DFT results

compound  space group  case  theory  remark  result  expt.
tetragonal AgF₄Li₃Sr₄Te₄  I4̄2m, #121  -  r²SCAN  doubtful  hole mass (harmonic mean over directions) 0.614 m_e  -
hexagonal CN₄Ta₃V₂  P6̄m2, #187  -  rMS-RPBEl  -  density of states within about 0.4 eV of the Fermi level 0.404 states/eV per atom  -
Mg6RhAg2  P-3m1  neutral O interstitial, 36-atom cell  r²SCAN  -  largest shift of a host atom 0.317 Å  -
monoclinic C₃Ge₂Si₃  Pm, #6  -  r²SCAN  -  density of states within about 0.4 eV of the Fermi level 0.173 states/eV per atom  -
tetragonal BaCuMg(1 0 0) surface  P4/nmm, #129  4.3 Å film  LDA  doubtful: it includes the strain energy of another functional's geometry  surface energy 0.75 J/m2  -
FeNi3Ga12  Amm2  -  MACE-MPA-0 (machine-learned potential)  -  volume 16.3 Å³/atom  -
orthorhombic Mo₅Ta₃  Cmmm, #65  neutral Mo-on-Ta antisite (MoTa) (site 1 of 2), 32-atom cell  r²SCAN  -  mean outward shift of the defect site's first shell of neighbours -0.024 Å; largest shift of a host atom 0.025 Å  -
kesterite Cu₂Se₄SnZn  -  Cr substitutional on Sn (CrSn), 20% Cr  PBEsol  -  net spin moment of the cell 2 μB; largest spin moment on one atom 2.344 μB  -
monoclinic H₂INa  P2₁/m, #11  -  rev-vdW-DF2  doubtful  hole mass (harmonic mean over directions) 1.295 m_e  -
orthorhombic Al₃SnV₁₂  Pmmm, #47  neutral missing vanadium atom (Va_V) (site 1 of 5), 32-atom cell  BEEF-vdW  -  density of states within about 0.4 eV of the Fermi level 1.275 states/eV per atom  -
beta-Nb2C  P-31m  B substituting for C (site 1 of 2), 4.17% B  vdW-DF3-opt2  -  density of states within about 0.4 eV of the Fermi level 0.519 states/eV per atom  -
orthorhombic AgI₃Pb  Cmc2₁, #36  isolated sheet, 1 layer  PET-OMAD-S+D3(BJ) (machine-learned potential)  -  cleavage energy 0.38 J/m2  -
Sr2MgZn  -  (110) film, about 8 Å thick, with Ga for the outermost Mg  LDA  -  work function 2.13 eV  -
orthorhombic O₅V₂  Pmmn, #59  Te substitutional on vanadium (Te_V), 1 in 8  HSE06  doubtful: it relaxed to a cell whose proportions differ from the given one's by over 8%  calculated widest gap near the Fermi level 1.657 eV; calculated gap between filled and empty levels 1.600 eV; net spin moment of the cell 1 μB; largest spin moment on one atom 0.715 μB  undoped O5V2 (Pmmn): band gap 2.23 eV
monoclinic BaBiPdSb  P2₁/m, #11  neutral Pd self-interstitial (Pdᵢ), 32-atom cell  HSE06  -  density of states within about 0.4 eV of the Fermi level 0.320 states/eV per atom  -
Hf2CuGe  P21/m  (010) surface, 7.5 Å film  SCAN+rVV10  -  density of states within about 0.2 eV of the Fermi level 0.653 states/eV per atom  -
monoclinic Ge₃O₈Sn  P2/m, #10  neutral missing Ge atom (VGe) (site 1 of 2), 48-atom cell, from the pure elements  r²SCAN  -  defect formation energy 12.38 eV  -
tetragonal GeS₃Sc₄  I4/mmm, #139  -  OFR2  doubtful: it includes the strain energy of another functional's geometry  energy of formation -1.79 eV/atom  -
KLaTi2O6  P4/mmm  -  HSE06  -  calculated widest gap near the Fermi level 3.283 eV; calculated gap between filled and empty levels 3.283 eV  -
tetragonal AlCaPdSi₂  I4̄m2, #119  -  MACE-MPA-0 (machine-learned potential)  -  bulk modulus 97 GPa  -
RhTaO4  P2/c  Mn substituting for Rh, 1 in 4  PBEsol  -  substitution energy -2.24 eV  -
4H-S₂Sn  -  As substitutional on Sn (AsSn), 1 in 8  r²SCAN  doubtful  calculated widest gap near the Fermi level 0.485 eV  undoped S2Sn (4-layer polytype, P63mc): band gap 2.22 eV (optical absorption)
orthorhombic Cd₃SSe₂TeZn  Amm2, #38  -  TASK  -  calculated band gap 1.28 eV  -
orthorhombic MgS  Pmmn, #59  Ca substitutional on Mg (CaMg) (site 2 of 2), 1 in 24  GW (G0W0 from r²SCAN)  -  calculated widest gap near the Fermi level 5.035 eV; calculated gap between filled and empty levels 5.035 eV  -
hexagonal CaCu₂Zn₃  P6/mmm, #191  neutral missing Ca atom (VCa), 36-atom cell, from the pure elements  PBEsol  -  defect formation energy 2.92 eV  -
tetragonal BiK₂Mg₄Rb₂Sb₃  I4mm, #107  -  r²SCAN  doubtful  hole mass (harmonic mean over directions) 0.518 m_e  -
monoclinic BS₂Se₃Y₆  C2/m, #12  -  MACE-MPA-0 (machine-learned potential)  -  bulk modulus 73 GPa  -
Ti4Ni2O  Fd-3m  Mn substituting for Ni, 1 in 8  r²SCAN  -  density of states within about 0.4 eV of the Fermi level 0.815 states/eV per atom; spin polarisation near the Fermi level 11.04 %; net spin moment of the cell 4.996 μB; largest spin moment on one atom 2.837 μB  -
trigonal CdCl₆CsTl(112̄0) surface  P312, #149  13.6 Å film  HSE06  -  calculated band gap 3.41 eV  -
monoclinic Ga₄InO₁₂Sc₃  C2/m, #12  -  HISS+SOC  doubtful: it includes the strain energy of another functional's geometry  energy of mixing from InGaO3 and ScGaO3 in the P63/mmc structure 6.530 meV/atom  -
ReSSe  I-4m2  Br substituting for S, 1 in 8  PBEsol  doubtful: the moment doesn't fit the electron count, so bands are partly filled on this k-mesh  net spin moment of the cell 0.889 μB; largest spin moment on one atom 0.226 μB  -
cubic GeRu₂Ti(1 1 0) surface  Fm3̄m, #225  10.6 Å film  HSE06  -  density of states within about 0.2 eV of the Fermi level 0.260 states/eV per atom  -